{"compound": "IrRuEu2Ge2", "space_group": "Pmc21", "method": "PBE+U", "atomic volume [Å³/atom]": 20}
{"compound": "Ge2SbGaS5", "space_group": "P3m1", "method": "DFT (LDA)", "atomic volume [Å³/atom]": 19}
{"compound": "ZnTaScAs", "space_group": "Pmmn", "method": "DFT-PBEsol", "atomic volume [Å³/atom]": 18}
{"compound": "MoRuN2", "space_group": "R-3m", "system": "external pressure of 8 GPa", "method": "DFT-PBEsol", "atomic volume [Å³/atom]": 9}
{"compound": "ordered Sn0.5Si0.5O2", "space_group": "Cmmm", "system": "biaxially strained by -3% in the (001) plane", "method": "DFT (LDA)", "atomic volume [Å³/atom]": 9}
{"compound": "AlBiTiScO6", "space_group": "R3", "system": "biaxially strained by -0.8% in the (0001) plane", "method": "CHGNet 0.3.0 (machine-learned potential)", "atomic volume [Å³/atom]": 12}
{"compound": "SiGe", "space_group": "P63mc", "system": "started as P63mc", "method": "DFT-PBE", "atomic volume [Å³/atom]": 22}
{"compound": "TiSnN2", "space_group": "R-3m", "method": "SevenNet-l3i5 (machine-learned potential)", "atomic volume [Å³/atom]": 13}
{"compound": "half-Heusler NbCoSb", "space_group": "F-43m", "system": "+0.8% biaxial strain in the (001) plane", "method": "PET-OMAD-S (machine-learned potential)", "atomic volume [Å³/atom]": 17}
{"compound": "monoclinic Nb6C5", "space_group": "C2/m", "method": "SevenNet-l3i5 (machine-learned potential)", "atomic volume [Å³/atom]": 12, "experimental value": "volume 12.00 Å³/atom (diffraction)"}
{"compound": "Sn2CO6", "space_group": "C222", "method": "PET-OMat-S (machine-learned potential)", "atomic volume [Å³/atom]": 17}
{"compound": "ReMo3S8", "space_group": "Pmm2", "method": "optB88-vdW", "atomic volume [Å³/atom]": 18}
{"compound": "tungsten pentoxide (W2O5)", "space_group": "Cmmm", "method": "optB88-vdW", "atomic volume [Å³/atom]": 13}
{"compound": "Al2Ga2N3P", "space_group": "Cm", "system": "uniaxial strain ε = +3.6% along [010]", "method": "MACE-MPA-0 (machine-learned potential)", "atomic volume [Å³/atom]": 14}
{"compound": "InBa2SbTe5", "space_group": "Cmc21", "method": "DFT-PBEsol", "atomic volume [Å³/atom]": 35, "experimental value": "InBa2SbTe5 (Pnma): volume 35.34 Å³/atom (153 K, diffraction)"}
{"compound": "SnMg2PF3", "space_group": "P4/mmm", "method": "DFT (LDA)", "atomic volume [Å³/atom]": 17}